Q: What does PBEsol give for an antimony substitutional on lead (SbPb) in Ba2HfPbO6 [P4/mmm] (substitution level 1/4)?
A: The lattice constant a is 5.951 Å, the lattice constant c is 4.217 Å, the mean distance from the doped site to its 6 nearest neighbours is 2.021 Å and the change in volume per atom is -0.168 %.

Q: What does r2SCAN give for HfPN3 [Amm2]?
A: The lattice constant a is 2.962 Å, the lattice constant b is 5.475 Å and the lattice constant c is 8.720 Å.

Task: estimate the PBE result for an aluminum substitutional on silicon (AlSi) (site 1 of 2) in HfZrSi2O8 [I-4m2] (substitution level 1/6).
Answer: lattice constant a 6.669 Å, lattice constant c 6.076 Å, mean distance from the doped site to its 4 nearest neighbours 1.745 Å and change in volume per atom 1.210 %

Task: estimate the PBEsol result for Sb substituting for Ge (site 1 of 3) in SnGe3Si2N8 [Pm] (1 in 6).
Answer: lattice constant a 7.837 Å, lattice constant b 3.086 Å, lattice constant c 8.197 Å, mean distance from the doped site to its 4 nearest neighbours 1.998 Å and change in volume per atom 0.509 %

Q: What does PBEsol give for Pd substituting for Ag in Lu2IrAgBi2 [R3m] (1 in 4)?
A: The lattice constant a is 4.665 Å, the lattice constant c is 22.83 Å, the mean distance from the doped site to its 8 nearest neighbours is 2.853 Å and the change in volume per atom is -0.923 %.

Task: estimate the PBE result for a bismuth substitutional on calcium (BiCa) in SrCaF4 [P4/mmm] (substitution level 1/4).
Answer: lattice constant a 4.101 Å, lattice constant c 5.718 Å, mean distance from the doped site to its 8 nearest neighbours 2.594 Å and change in volume per atom 4.230 %

Q: What does PBE give for Ni substituting for Co (site 1 of 3) in Co5Pd2 [R-3m] (20% Ni)?
A: The lattice constant a is 2.612 Å, the lattice constant c is 44.06 Å, the mean distance from the doped site to its 12 nearest neighbours is 2.549 Å and the change in volume per atom is 0.063 %.

Task: estimate the PBEsol result for In2AlP2As [I-4m2].
Answer: lattice constant a 4.104 Å, lattice constant c 17.41 Å, density 4.455 g/cm³, mean distance to the nearest neighbour 2.484 Å and mean distance from Al to its 4 nearest neighbours 2.405 Å

Task: estimate the rev-vdW-DF2 result for a niobium substitutional on molybdenum (NbMo) (site 2 of 4) in MoSeTe [P3m1] (with 8.33% niobium).
Answer: lattice constant a 3.434 Å, lattice constant c 26.80 Å, mean distance from the doped site to its 6 nearest neighbours 2.603 Å and change in volume per atom 0.080 %

Task: estimate the PBE result for LuScSi2O7 [C2].
Answer: lattice constant a 6.663 Å, lattice constant b 8.715 Å and lattice constant c 4.740 Å

Q: What does PBE give for Ta substituting for Nb (site 1 of 2) in NbTiSiGe [Pmmm] (12.5% Ta)?
A: The lattice constant a is 3.614 Å, the lattice constant b is 4.663 Å, the lattice constant c is 7.577 Å, the mean distance from the doped site to its 12 nearest neighbours is 2.859 Å and the change in volume per atom is -0.005 %.

Q: What does r2SCAN give for a fluorine substitutional on oxygen (FO) (site 2 of 4) in Ba2SrHf3O9 [Cmmm] (with 5.56% fluorine)?
A: The lattice constant a is 5.870 Å, the lattice constant b is 17.58 Å, the lattice constant c is 4.156 Å, the mean distance from the doped site to its 2 nearest neighbours is 2.165 Å and the change in volume per atom is 0.415 %.

Task: estimate the PBEsol result for Zr2Ga [I4/mcm].
Answer: lattice constant a 6.625 Å, lattice constant c 5.388 Å, density 7.083 g/cm³, mean distance to the nearest neighbour 2.798 Å and shortest distance between two atoms 2.694 Å
When Zr2Ga (I4/mcm) is measured, a = 6.708, c = 5.437 Å (diffraction).

Q: What does PBE give for InGaAl4N6 [P3m1]?
A: The lattice constant a is 3.210 Å and the lattice constant c is 15.71 Å.

Q: What does PBEsol give for Cd2SeTe [P-4m2] (-2.4% biaxial strain in the (001) plane)?
A: The lattice constant a is 4.351 Å and the lattice constant c is 6.478 Å.

Q: What does PBEsol give for a sulfur substitutional on tellurium (STe) (site 1 of 3) in Pb6SeTe5 [P2/m] (substitution level 1/10)?
A: The lattice constant a is 7.771 Å, the lattice constant b is 4.494 Å, the lattice constant c is 10.98 Å, the mean distance from the doped site to its 6 nearest neighbours is 3.075 Å and the change in volume per atom is -1.466 %.

Q: What does PBEsol give for TiSiC2 [P3m1]?
A: The lattice constant a is 6.350 Å and the lattice constant c is 15.89 Å.

Q: What does PBE give for a molybdenum substitutional on hafnium (MoHf) (site 5 of 5) in Hf7TiC4N4 [Pmm2] (substitution level 1/14)?
A: The lattice constant a is 3.227 Å, the lattice constant b is 9.044 Å, the lattice constant c is 6.452 Å, the mean distance from the doped site to its 6 nearest neighbours is 2.282 Å and the change in volume per atom is -1.000 %.

Q: What does PBE give for Ru2CoCuAl2 [P2/m]?
A: The lattice constant a is 4.104 Å, the lattice constant b is 3.024 Å, the lattice constant c is 6.565 Å, the density is 8.122 g/cm³, the mean distance to the nearest neighbour is 2.534 Å and the mean distance from Cu to its 8 nearest neighbours is 2.541 Å.

Q: What does LDA give for a (110) film of indium antimonide (InSb) (thickness ≈ 14 Å)?
A: The lattice constant a is 4.561 Å, the lattice constant b is 6.450 Å, the mean distance to the nearest neighbour is 2.783 Å and the height between the outermost atoms is 11.99 Å.

Q: What does PBEsol give for Co3Au [Pm-3m]?
A: The lattice constant a is 3.642 Å, the density is 12.85 g/cm³, the mean distance to the nearest neighbour is 2.575 Å and the shortest distance between two atoms is 2.575 Å.

Task: estimate the PBE+D3(BJ) result for an antimony substitutional on tungsten (SbW) in 2H-tungsten diselenide [P6_3/mmc] (substitution level 1/8).
Answer: lattice constant a 3.366 Å, lattice constant c 12.63 Å, mean distance from the doped site to its 6 nearest neighbours 2.676 Å and change in volume per atom 4.206 %

Task: estimate the PBEsol result for an antimony substitutional on tin (SbSn) (site 2 of 2) in SnGe2 [P3m1] (substitution level 1/8).
Answer: lattice constant a 4.239 Å, lattice constant c 10.41 Å, mean distance from the doped site to its 4 nearest neighbours 2.673 Å and change in volume per atom 1.095 %

Task: estimate the PBEsol result for SrAg2As2 [P4/nmm].
Answer: lattice constant a 4.383 Å, lattice constant c 11.20 Å, density 6.996 g/cm³, mean distance to the nearest neighbour 2.744 Å and shortest distance between two atoms 2.533 Å

Q: What does PBE give for 6H-zinc sulfide?
A: The lattice constant a is 3.846 Å and the lattice constant c is 18.87 Å.
In experiments on it, a = 3.82, c = 18.71 Å (6H).

Q: What does PBE give for Mn2Co21B6 [Fm-3m]?
A: The lattice constant a is 10.41 Å.

Task: estimate the PBE result for chalcopyrite MgSnAs2 [I-42d].
Answer: lattice constant a 6.158 Å and lattice constant c 12.06 Å

Task: estimate the PBE result for an iron substitutional on manganese (FeMn) in manganese disulfide (MnS2) [Pa-3] (with 25% iron).
Answer: lattice constant a 5.493 Å, mean distance from the doped site to its 6 nearest neighbours 2.272 Å and change in volume per atom -1.409 %

Task: estimate the LDA result for WSiGe [Cmmm].
Answer: lattice constant a 4.580 Å, lattice constant b 7.948 Å and lattice constant c 4.575 Å

Q: What does PBE+D3(BJ) give for Sn2SSe3 [Pm]?
A: The lattice constant a is 5.962 Å, the lattice constant b is 3.800 Å and the lattice constant c is 6.572 Å.

Q: What does PBE+D3(BJ) give for Si substituting for P (site 1 of 2) in SnP2O6 [R3] (25% Si)?
A: The lattice constant a is 5.134 Å, the lattice constant c is 16.45 Å, the mean distance from the doped site to its 3 nearest neighbours is 1.608 Å and the change in volume per atom is -1.270 %.

Task: estimate the PBEsol result for Zn substituting for In in PtInGa [F-43m] (1 in 8).
Answer: lattice constant a 6.138 Å, mean distance from the doped site to its 4 nearest neighbours 2.582 Å and change in volume per atom -1.366 %